How well do first-principles methods describe YbAl3(BO3)4 (R32)?

Volume: calculated: r²SCAN 8.92 Å³/atom | expt.: 8.88 Å³/atom (diffraction)